Calculated properties

Crystal & Space group & System & Functional & Remark & Highest zone-center phonon frequency [cm⁻¹] & measured \\
\hline
chalcopyrite CuBSe2 & No. 122 & (100) biaxial strain, ε = -4.5% & HISS+SOC & without LO-TO splitting & 675 & - \\
BaLaTe2 & R-3m & +1% biaxial strain in the (0001) plane & DFT-HSE06 & without LO-TO splitting & 135 & - \\
Ag2ZnGeSe2Te2 & No. 5 & - & DFT-r2SCAN & without LO-TO splitting & 252 & - \\
MgLa2Al7 & No. 115 & - & DFT-PBEsol & without LO-TO splitting & 387 & - \\
PtAu3 & No. 12 & - & DFT-r2SCAN & without LO-TO splitting & 161 & - \\
SbI3Br2Cl6 & P-1 & - & HSE06+D3(BJ) & without LO-TO splitting & 370 & - \\
YZnSn2 & No. 129 & (001) biaxial strain, ε = +0.5% & DFT-PBEsol & without LO-TO splitting & 183 & - \\
TiO2 & No. 33 & - & rigid-ion Morse (force field) & without LO-TO splitting & 984 & TiO2 (rutile, P42/mnm): highest zone-centre phonon = 24.78 THz (B2g mode, Raman scattering) \\
scheelite-type CaMoO4 & I41/a & -1.5% uniaxial strain along [110] & PET-OMAD-S (machine-learned potential) & without LO-TO splitting & 866 & unstrained CaMoO4 (scheelite, I41/a): highest zone-centre phonon = 880 cm⁻¹ (powder, Raman) \\
CrB-type ZrSi & - & [010] axis strained uniaxially by +1.2% & HISS & without LO-TO splitting & 412 & - \\
Ag2TeI4 & No. 87 & (100) biaxial strain, ε = +1.6% & DFT-r2SCAN & without LO-TO splitting & 131 & - \\
Ba2Sc2P2O & No. 139 & - & DFT-PBEsol & without LO-TO splitting & 513 & - \\
AuCuHgSnS4 & No. 82 & - & MACE-MPA-0 (machine-learned potential) & without LO-TO splitting & 296 & - \\
Na2Ga2OSe3 & No. 5 & - & DFT-PBEsol & without LO-TO splitting & 602 & - \\
CrSn4 & No. 229 & - & DFT-PBEsol & without LO-TO splitting & 251 & - \\
Cr2Rh & Fd-3m & - & DFT-r2SCAN & without LO-TO splitting & 289 & - \\